DFT results

* NaTlSe2 in No. 141: DFT-HSE06 calculated band gap Eg 1.1 eV
* GaGeSiP in No. 160: DFT-HSE06 calculated band gap Eg 1.4 eV
* SeO2 in No. 135, start: r²SCAN: GW (G0W0@r²SCAN) calculated band gap Eg 5.8 eV
* La2OsI2 in No. 166: DFT-HSE06 calculated band gap Eg 0.6 eV
* Ba2PbHfO6 in No. 148, start: r²SCAN: GW (G0W0@r²SCAN) calculated band gap Eg 4.2 eV
* BaCuInS3 in Cmcm: DFT-HSE06 calculated band gap Eg 1.4 eV
* LiSmS2 in No. 166: DD-RSH-CAM (remark: 4f levels left out) calculated band gap Eg 3.1 eV
* La2WO6 in No. 121: DFT-HSE06 calculated band gap Eg 5.6 eV
* SrBiO2Br in No. 63: DD-r²SCANH with spin-orbit coupling calculated band gap Eg 5.0 eV
* RbAu5P2 in No. 160: DFT-r2SCAN calculated band gap Eg 0.0 eV
* PbBiO2I in No. 74: DFT-HSE06 calculated band gap Eg 2.5 eV [experiment: PbBiO2I (I4/mmm): optical gap = 1.92 eV (powder, diffuse reflectance)]
* Pb2InI5 in I4/mcm: r²SCAN+rVV10 calculated band gap Eg 2.0 eV
* double perovskite Ca2ScTaO6: DD-r²SCANH with spin-orbit coupling calculated band gap Eg 6.3 eV
* defect chalcopyrite CdGa2S4 in I-4: DD-r²SCANH with spin-orbit coupling calculated band gap Eg 3.9 eV [experiment: band gap = 3.44 eV]
* TlBiZr2Cl4 in P-6m2: r²SCAN+rVV10 calculated band gap Eg 0.0 eV
* ScTiNbO6 in P42: DFT-HSE06 calculated band gap Eg 3.9 eV
* BeNH in No. 129: DFT-HSE06 calculated band gap Eg 4.9 eV
* CaMoB4 in Cmmm: DFT-r2SCAN calculated band gap Eg 0.0 eV
* NiPd2Be3 in No. 164: DFT-r2SCAN calculated band gap Eg 0.0 eV
* Rb2Zn3Te2Se2 in No. 5: DFT-HSE06 calculated band gap Eg 2.1 eV
* NaPb2SbTe4 in No. 8: DFT-HSE06 calculated band gap Eg 1.2 eV
* KNaBaH4 in I4mm: DFT-HSE06 calculated band gap Eg 4.2 eV
* Ag2IrNbS4 in No. 160: DFT-HSE06 calculated band gap Eg 0.7 eV
* Li12ScF15 in No. 12: DFT-HSE06 calculated band gap Eg 9.1 eV